- NaInSe2 [R-3m]: r²SCAN r2SCAN-BTE κ_l ∥ a at 300 K 2.31 W/(m K), b-axis κ_l at T = 300 K obtained by solving the BTE with the r²SCAN functional 2.31 W/(m K), lattice thermal conductivity along the c axis at 300 K (BTE, r2SCAN) 1.13 W/(m K), phonon MFP at 50% of cumulative κ_L at 300 K from the Boltzmann transport equation with r2SCAN 6.2 nm, isotope-pure κ_ph at T = 300 K, averaged over directions (BTE, r2SCAN) 1.93 W/(m K), four-phonon contribution to the total scattering rate of heat-carrying phonons at 300 K (BTE, r2SCAN) 12.5 %
- β-aluminium titanate: r²SCAN shear elastic modulus 105 GPa, modulus of elasticity 268 GPa; vs measured: Young's modulus 18 GPa (300 to 1260 K, mean over range, likely microcracked ceramic)
- orthorhombic yttrium orthocobaltite: r²SCAN average volume per atom 10.2 Å³/atom
- BeCdSe2 [I-42d, #122]: r²SCAN+rVV10 density 5.30 g/cc, energy relative to competing phases 23 meV per atom, E_coh per atom 3.47 eV atom⁻¹
- WSeCl3 [C2/m, #12]: HSE E_f -0.82 eV atom⁻¹
- Ni2ZrY [Amm2, #38]: r²SCAN E_f -0.36 eV atom⁻¹
- Zn3LiNaO4 [Cm, #8]: r²SCAN average volume per atom 11.4 Å³/atom
- Rh6Ti2B [Fm-3m, #225]: r²SCAN minimum over directions of the phonon-limited resistivity ρ at 300 K (r2SCAN, with SOC correction if any) 17.63 μΩ·cm
- Zn3Rh4Ge [P4/mmm, #123], element: Zn: PBEsol, harmonic DFT-PBEsol per-axis ⟨u²⟩^(1/2) of Zn at T = 298 K 0.069 Å
- CdKSb [P4/nmm, #129]: r²SCAN with the gap of HSE06, with independent particles 365 nm k value of the film 1.94, film refractive index at 365 nm 2.99
- Th2Se5 [Pbcn, #60], temperature: 600, bands: hse06, doping: 19: Boltzmann transport with scattering in proportion to the density of states (r²SCAN's bands fitted to HSE06's, with spin-orbit coupling) Seebeck coefficient α at 600 K for 10¹⁹ cm⁻³ electron doping with relaxation time τ ∝ 1/DOS -412 μV/K, Seebeck coefficient at 600 K and a hole concentration of 10¹⁹ cm⁻³ (scattering rate proportional to the DOS) 485 μV/K
- V2NbO7 [Pa-3, #205]: r²SCAN+DMFT at 600 K (remark: with mostly assumed scattering) electronic thermal conductivity κ_e in the paramagnetic state at 600 K from DMFT 3.6 W/(m K)
- BiTeSe3 [P21/m], (113) surface: r²SCAN+rVV10 work function φ 4.40 eV
- Ag5La4Ba [P4/mmm, #123], temperature: 300: self-consistent phonons (a learned potential corrected by r²SCAN, on DFT's structure as the potential relaxed it when warm) SCPH lowest static phonon frequency of the superlattice at 300 K with an interatomic potential corrected to the r2SCAN level 12 cm⁻¹, lowest cell-doubling ω_static (SCPH, 300 K, r2SCAN-corrected MLP) 12 cm⁻¹, static frequency of the lowest-lying zone-centre optic mode at 300 K by SCPH with an interatomic potential corrected to the r2SCAN level 24 cm⁻¹, lattice anharmonicity σ for thermal plus zero-point displacements at 300 K by SCPH with an r2SCAN-corrected machine-learning force field 0.34, equilibrium volume at 300 K (SCPH, r2SCAN-corrected MLIP) 29.20 Å³/atom, vibrational free energy at 300 K from SCPH with an r2SCAN-corrected potential -92.1 meV per atom
- Hg2BaO3 [Immm, #71]: r²SCAN average volume per atom 16.9 Å³/atom
- ordered Mg0.5Zn0.5S [P-4m2, #115]: r²SCAN's bands fitted to HSE06's (with spin-orbit coupling) E_g of the adopted band structure in HSE06 with spin-orbit interaction 3.78 eV
- Ca3WO6 [R-3]: HSE calculated bandgap 4.91 eV; vs measured: Ca3WO6 (P21/c): band gap 3.6 eV (powder, diffuse reflectance)
- CuSn2As3 [Cc]: r²SCAN, quasi-harmonic to first order direction-averaged linear expansion coefficient α_L(300 K) computed with the r2SCAN functional 7.2 ppm/K, mean α_L (r²SCAN, 300–1000 K) 7.7 ppm/K, average Grüneisen parameter at 300 K (r2SCAN) 0.87, constant-volume thermal pressure coefficient at 300 K from the r2SCAN functional 1.34 MPa/K
- Zn4Pd4Ti3 [C2/m, #12]: r²SCAN E_f -0.38 eV atom⁻¹
- AlAgSiO4 [R3c, #161]: r²SCAN high-frequency dielectric constant ε_∞ 2.27, lowest zone-center optical phonon frequency 31 cm⁻¹, wavenumber of the highest vibrational mode at the Brillouin zone center with TO–LO splitting 1133 cm⁻¹, average frequency of the IR-active modes 210 cm⁻¹
- SnAlAgTe4 [I-4, #82]: HSE κ_ph at 300 K along the most thermally conductive direction, from the BTE at the HSE06 level 2.54 W/(m K)
- Ga2Si2O7 [C2/c, #15], temperature: 300, mass of: O, mass: 64.0: Boltzmann equation in r²SCAN, with O's mass set to 64 off-diagonal share of the phonon thermal conductivity at 300 K from r2SCAN Boltzmann transport with one atomic species assigned a different mass 6.10 %, r2SCAN BTE 4ph share of heat-carrying phonon scattering at T = 300 K with mass substitution on one element 11.4 %, Λ_50 at 300 K (phonon BTE, r2SCAN, mass of one element changed) 80.8 nm, BTE-calculated LTC along the a axis at 300 K using r2SCAN with one element assigned a different mass 6.08 W/(m K), phonon thermal conductivity along the b axis at T = 300 K from r²SCAN Boltzmann transport calculations with the mass of one atomic species modified 6.26 W/(m K), κ_ph ∥ c (300 K, phonon BTE, DFT-r2SCAN, modified mass for one element) 8.00 W/(m K)
- (0001) IrSc3O6 surface [R-3, #148]: r²SCAN work function φ 5.12 eV
- Ca4Ir6O19 [I23]: r²SCAN density 7.19 g/cc, energy relative to competing phases 36 meV per atom, E_coh per atom 5.15 eV atom⁻¹, DOS at the Fermi level 0.19 per eV per atom
- PbMnCo2 [Fm-3m, #225]: r²SCAN maximum on-site magnetic moment 3.56 μ_B, μ_0M_s 1.15 T, absolute spin polarisation at the Fermi level 22 %, energy advantage of parallel spin alignment over the best alternative arrangement 62 meV per magnetic atom
- Mg2SrN2 [P-3m1, #164]: TASK TASK-calculated energy separation between the lowest direct gap and the fundamental gap 0.32 eV
- Bi4Au4Rb [P4_2/nmc, #137]: Meep, on r²SCAN wire-grid polarizer extinction ratio at 248 nm 18.0 dB, transmission of the wire grid at 248 nm 44 %
- potassium triniobate [P2_1/c, #14]: r²SCAN E_f -2.83 eV atom⁻¹
- (110) In2HgGeAs4 surface [I-42m, #121]: r²SCAN+rVV10 γ_surf 0.65 J/m^2
- magnesium sulphide [F-43m, #216]: r²SCAN+rVV10 density 2.08 g/cc, energy relative to competing phases 58 meV per atom, E_coh per atom 4.09 eV atom⁻¹; vs measured: MgS (Fm-3m): density 2.68 g/cm³ (pycnometry), cohesive energy 185 kcal/mol, or 4.01 eV per atom (six-coordinate structure)
- Fe4AlSi3 [P4/mmm]: r²SCAN, for the best-conducting or the mean polarisation lowest plasmon energy (best-conducting or mean polarization) 1.05 eV
- AlKSb4 [Pnma, #62], temperature: 300: GGA-PBEsol lattice thermal conductivity along the most conductive direction at 300 K from the Boltzmann transport equation with PBEsol 1.79 W/(m K), average lattice thermal conductivity of the isotopically pure crystal at 300 K (BTE, PBEsol) 0.90 W/(m K), τ_4ph⁻¹/τ_tot⁻¹ of heat-carrying modes (300 K, BTE, PBEsol) 17.5 %, phonon mean free path at 50% cumulative lattice thermal conductivity at 300 K (BTE, PBEsol) 9.2 nm, lattice thermal conductivity along the a axis at 300 K from the Boltzmann transport equation with the PBEsol functional 0.46 W/(m K), lattice thermal conductivity along the b axis at 300 K from the Boltzmann transport equation with PBEsol 1.79 W/(m K)